Simulation summary

tetragonal AuCuSc₂Te₄ (#121), same cell size and shape as AuCuIn₂Te₄ by hybrid DFT (HSE06) → calculated band gap 1.58 eV
cubic Hf₃SiO₈ (#215) by DFT (r2SCAN) → calculated band gap 4.81 eV
rhombohedral Sn₅STe₄ (#166) by DFT (PBEsol) → calculated band gap 0.00 eV
cubic Fr₂MoCuI₆ (#225), external pressure of 1 GPa by hybrid DFT (HSE06) (remark: not the ground state) → calculated band gap 1.42 eV
hexagonal KHgSb (#194) by revPBE0 (remark: doubtful) → calculated band gap 0.23 eV [measured: band gap = 0.2 eV (roughly, an indirect gap, at 10 K, by angle-resolved photoemission, on a single crystal)]
trigonal CrNiSe₂ (#162), same cell size and shape as TiCrSe₂ by PBEsol+DMFT → calculated band gap 0.00 eV
orthorhombic TiTaNbAl₉ (#42) by hybrid DFT (HSE06) → calculated band gap 0.00 eV
cubic Co₂AlSi (#225), (110) biaxial strain, ε = +1.6% by vdW-DF2 → calculated band gap 0.00 eV
WTe3Se8 (R-3m) by hybrid DFT (HSE06) → calculated band gap 0.00 eV
CsBaIrH6 (F-43m) by DFT (PBEsol) → calculated band gap 2.78 eV
monoclinic MgCu₂SiTe₃Se (#8) by r2SCAN0 → calculated band gap 2.58 eV
hexagonal K₂Ag₂SeTe (#187) by DFT-LDA → calculated band gap 0.00 eV
orthorhombic Ta₂HfSi₆ (#21) by DFT (r2SCAN) → calculated band gap 0.00 eV
tetragonal SrNb₂Ir₂ (#139) by HISS → calculated band gap 0.00 eV
orthorhombic SrPd₂Al (#59) by HSE12s+SOC → calculated band gap 0.00 eV
orthorhombic NiInSn (#46), same cell size and shape as AgInSn by hybrid DFT (HSE06) → calculated band gap 0.00 eV
SiO2 (C2), +0.75% uniaxial strain along [100] by hybrid DFT (HSE06) → calculated band gap 7.52 eV [measured: unstrained SiO2 (quartz, P3121): band gap = 9.0 eV (approximate)]
monoclinic ScAlO₃ (#11) by hybrid DFT (HSE06) → calculated band gap 6.80 eV
trigonal Ga₄N₃As (#156), -3% strain applied along the [11̄00] axis by DFT (PBEsol) → calculated band gap 0.00 eV
tetragonal Al₃As₂Sb (#119), (110) biaxial strain, ε = +2.25% by PBEsol+D3(BJ) → calculated band gap 0.89 eV
tetragonal HfTiPd (#129), same cell size and shape as HfTiCu by HISS+SOC → calculated band gap 0.00 eV
orthorhombic Cu₂ZnSnSe₄ (#31) by DFT (PBEsol) → calculated band gap 0.00 eV [measured: Cu2ZnSnSe4 (kesterite, I-4): band gap = 1.05 eV (300 K, direct)]
monoclinic Cs₄H₂ClBr (#10), external pressure of 6 GPa by DFT-LDA → calculated band gap 2.48 eV
rhombohedral SrCa (#166) by HSE03 → calculated band gap 0.00 eV